DFT results

Task: estimate the DFT (r2SCAN) result for monoclinic Tm2Mo2C3 (C2/m, #12).
Answer: ΔHf -0.48 eV/atom

Q: What does r2SCAN+U give for triclinic Tl2HgUCl6 (P1, #1)?
A: The ΔHf is -1.51 eV/atom.

Q: What does DFT (r2SCAN) give for Np3CmO8 (R-3m)?
A: The ΔHf is -3.58 eV/atom.

Task: estimate the DFT (r2SCAN) result for tetragonal Ti2WCu (P4/mmm, #123).
Answer: ΔHf -0.05 eV/atom

Task: estimate the DFT (r2SCAN) result for orthorhombic LaZn2GaAl (Imm2, #44).
Answer: ΔHf -0.54 eV/atom

Task: estimate the DFT (r2SCAN) result for rhombohedral Ni4AlSi3 (R3, #146).
Answer: ΔHf -0.49 eV/atom

Q: What does r2SCAN+rVV10 give for TlGa2UBr8 (P2/m)?
A: The ΔHf is -1.01 eV/atom.

Q: What does DFT (r2SCAN) give for cubic Li4RhF7 (F-43m, #216)?
A: The ΔHf is -2.70 eV/atom.

Task: estimate the DFT (r2SCAN) result for monoclinic Na2In2ZrS6 (C2/m, #12).
Answer: ΔHf -1.26 eV/atom

Task: estimate the DFT (r2SCAN) result for orthorhombic LiGd2AsS2 (Immm, #71).
Answer: ΔHf -1.92 eV/atom

Task: estimate the r2SCAN+U result for triclinic YFeW2O8 (P-1, #2).
Answer: ΔHf -2.48 eV/atom

Task: estimate the r2SCAN+rVV10 result for Ba2TeS (Pmmn).
Answer: ΔHf -2.24 eV/atom

Task: estimate the DFT (r2SCAN) result for monoclinic MoZn (P21/m, #11).
Answer: ΔHf 0.05 eV/atom

Q: What does DFT (r2SCAN) give for cubic Sc2Ni6C (Fm-3m, #225)?
A: The ΔHf is -0.35 eV/atom.

Q: What does DFT (r2SCAN) give for potarite (PdHg) (P4/mmm, #123)?
A: The ΔHf is -0.23 eV/atom.
Experimentally, PdHg (P4/mmm) has a formation enthalpy of -11.3 kcal/mol.

Task: estimate the DFT (r2SCAN) result for tetragonal NbB2 (I41/amd, #141).
Answer: ΔHf -0.74 eV/atom
Measurements on NbB2 (P6/mmm) find a formation enthalpy of -255.9 kJ/mol (298 K, fluorine bomb calorimetry).

Q: What does r2SCAN+rVV10 give for Tl2PrNdS4 (P2/m)?
A: The ΔHf is -1.67 eV/atom.

Q: What does r2SCAN+rVV10 give for orthorhombic TlUTiTe5 (Pmma, #51)?
A: The ΔHf is -0.74 eV/atom.

Task: estimate the r2SCAN+rVV10 result for monoclinic Sr2ErPaBi4 (P2/m, #10).
Answer: ΔHf -0.90 eV/atom

Task: estimate the r2SCAN+rVV10 result for hexagonal NbS2 (P63mc, #186).
Answer: ΔHf -1.22 eV/atom
When NbS2 (phase not stated) is measured, the formation enthalpy is -356 kJ/mol (298.15 K).

Q: What does DFT (r2SCAN) give for CaRu2Ge2B (P4/mmm)?
A: The ΔHf is -0.49 eV/atom.

Task: estimate the DFT (r2SCAN) result for hexagonal Hf5FeSn3 (P63/mcm, #193).
Answer: ΔHf -0.37 eV/atom

Q: What does DFT (r2SCAN) give for trigonal PdCuAl3 (P3m1, #156)?
A: The ΔHf is -0.52 eV/atom.

Q: What does DFT (r2SCAN) give for monoclinic Ag7Se3F (Cm, #8)?
A: The ΔHf is -0.27 eV/atom.

Task: estimate the r2SCAN+U result for Tutton's salt Rb2Cr(SO4)2·6H2O.
Answer: ΔHf -1.46 eV/atom

Q: What does DFT (r2SCAN) give for orthorhombic BiNb4Se8 (Imm2, #44)?
A: The ΔHf is -0.83 eV/atom.

Task: estimate the DFT (r2SCAN) result for Ba4CaB3N6 (Im-3m).
Answer: ΔHf -1.16 eV/atom

Task: estimate the DFT (r2SCAN) result for InAlS2 (I4/mcm).
Answer: ΔHf -1.01 eV/atom

Task: estimate the r2SCAN+U result for monoclinic LiSr2PuO6 (P21/c, #14).
Answer: ΔHf -2.81 eV/atom

Task: estimate the DFT (r2SCAN) result for orthorhombic Na2AlF5 (Cmcm, #63).
Answer: ΔHf -3.44 eV/atom

Task: estimate the r2SCAN+rVV10 result for triclinic C5H9CdClN2S3 (P-1, #2).
Answer: ΔHf -0.17 eV/atom

Task: estimate the DFT (r2SCAN) result for trigonal LaMgPd2Si2 (P-3m1, #164).
Answer: ΔHf -0.82 eV/atom